Computed values

| Crystal | Symmetry | System | Theory | Remark | Result | experimental value |
|---|---|---|---|---|---|---|
| TaW$_{5}$ | P$\bar{3}$m1, No. 164 | - | DFT-r2SCAN | - | formation energy -0.1 eV per atom | - |
| LaIrSiO | P4/nmm | - | DFT-r2SCAN | - | volume 17 Å³ per atom | - |
| AlSiS | R-3m | +1.5% biaxial strain in the (0001) plane | rev-vdW-DF2 | - | volume 22 Å³ per atom | - |
| HgCd$_{5}$S$_{3}$Se$_{3}$ | P3m1, No. 156 | - | DD-RSH-CAM | - | calculated smallest direct gap 1.590 eV | - |
| Rb$_{2}$Na$_{2}$SeTe | P4mm, No. 99 | - | DFT-PBEsol | - | lowest optical phonon at the zone centre (negative if imaginary) 52.96 cm⁻¹; mean electronic relative permittivity 4.198; mean lattice thermal conductivity at 300 K 1.028 W/(m K); lattice thermal conductivity across the c axis at 300 K 1.133 W/(m K); lattice thermal conductivity along the c axis at 300 K 0.819 W/(m K); mean lattice thermal conductivity at 300 K with a single isotope of each element 1.033 W/(m K) | - |
| WO2Cl2 | Pmc21 | - | DFT-r2SCAN | - | calculated band gap 2.5 eV | WO2Cl2 (Cc): band gap = 2.8 eV (UV-vis diffuse reflectance) |
| TiPdGe | P$\bar{6}$2m, No. 189 | - | DFT-PBEsol | - | lowest optical phonon at the zone centre (negative if imaginary) 85.69 cm⁻¹ | - |
| MoBiAs | C2/m, No. 12 | - | DFT-HSE06 | - | formation energy 0.2 eV per atom | - |
| HfOTe | P4/nmm, No. 129 | - | DFT-r2SCAN | - | lowest optical phonon at the zone centre (negative if imaginary) 70.12 cm⁻¹; mean lattice thermal conductivity at 300 K 8.258 W/(m K); lattice thermal conductivity across the c axis at 300 K 11.77 W/(m K); lattice thermal conductivity along the c axis at 300 K 1.230 W/(m K); mean lattice thermal conductivity at 300 K with a single isotope of each element 8.367 W/(m K) | - |
| Si$_{5}$C | I$\bar{4}$m2, No. 119 | +2.25% biaxial strain in the (001) plane | DFT (LDA) | - | density of states within about 0.2 eV of the Fermi level 0.043 states/eV per atom | - |
| GaAlAs$_{2}$ | R$\bar{3}$m, No. 166 | - | SOGGA | - | resistivity times mean free path, ρλ (in the basal plane) 9.434 10⁻¹⁶ Ω m²; resistivity times mean free path, ρλ (along c) 8.264 10⁻¹⁶ Ω m² | - |
| Al$_{3}$P$_{2}$As | I$\bar{4}$m2, No. 119 | +1.5% biaxial strain in the (001) plane, other dimensions held | DFT-r2SCAN | without LO-TO splitting | highest zone-center phonon frequency 434 cm⁻¹ | - |
| InAlPSb | P222$_{1}$, No. 17 | - | GAM | - | formation energy 0.2 eV per atom | - |
| B2 YZn | Pm-3m | at 2 GPa | DFT-PBEsol | - | density of states within about 0.2 eV of the Fermi level 1.164 states/eV per atom; mean Fermi velocity 2.800 10⁵ m/s; shear modulus (Hill average) 36.18 GPa; Young's modulus (Hill average) 93.31 GPa; elastic constant C11 103.1 GPa; elastic constant C12 59.29 GPa | YZn (Pm-3m) at ambient pressure: C11 = 94 GPa, C12 = 46.5 GPa (single crystal, single-crystal measurement) |
| YZrSb$_{2}$ | R$\bar{3}$m, No. 166 | - | DFT-PBEsol | - | bulk modulus 82 GPa | - |
| Ag2GaBSe4 | I-4 | - | mBEEF | - | formation energy -0.3 eV per atom | - |